Simulation summary

## Ca12Al14O33 (I-4)
r2SCAN + SOC results
E_g (r2SCAN+SOC): 2.25 eV
experiment: Ca12Al14O33 (I-43d): band gap = 7.0 eV (stoichiometric insulating C12A7, approximate)

## ZrTa2Te6 (C2/m)
r2SCAN+rVV10 results
real part of the dielectric function at 633 nm: 2.5
ε_2 at 633 nm: 6.0

## Mg3UN4 (I4/mmm)
r²SCAN results
energy above the convex hull: 0.0 meV/atom
cohesive energy (E_coh): 5.03 eV/atom
ρ_calc: 6.67 g/cm^3
formation energy with SOC: -1.339 eV/atom

## ScSn3 (Cmcm), 119Sn Mössbauer spectrum
r²SCAN results
site-averaged isomer shift δ_IS (CaSnO3 or SnO2 reference): 2.20 mm/s

## PaTe2Br2 (C2/m)
r2SCAN+rVV10 results
cell volume per atom: 33 Å³ per atom

## Ba2BiFeO5 (Cmc2_1)
r²SCAN results
mean-field transition temperature T_MF: 525 K
paramagnetic Curie–Weiss temperature: -521 K
spin wave (SW) bandwidth W_SW: 57 meV
maximum magnon propagation speed: 31 km/s

## Sr2Rh3PdAs4 (P-4m2)
r²SCAN results
shear modulus μ: 35.8 GPa
Young's modulus (Y): 97.1 GPa
Poisson's ratio: 0.36
ρ_calc: 7.74 g/cm^3
bulk modulus B: 112 GPa
universal elastic anisotropy index: 0.83

## CaTi11O20 (P-1)
r2SCAN+U results
d_NN(Ti–O): 1.84 Å
d_NN(Ca–O): 2.30 Å

## Sc3CSb (Cmcm)
r²SCAN results
avg. Im ε_inter for λ from 800 to 2500 nm: 15

## Cs2NpI2Br4 (I4/mmm)
r2SCAN+rVV10 results
total magnetic moment per atom: 0.3 Bohr magnetons per atom

## Cs8P2S (Immm)
r2SCAN+rVV10 results
effective mass of electrons along the crystallographic c axis: 0.36 m_0
a-axis electron effective mass: 0.44 m_0
conduction-band effective mass along b: 0.46 m_0

## B2 VTc
r²SCAN results
cell volume per atom: 14 Å³ per atom
experiment: volume = 13.77 Å³/atom (diffraction)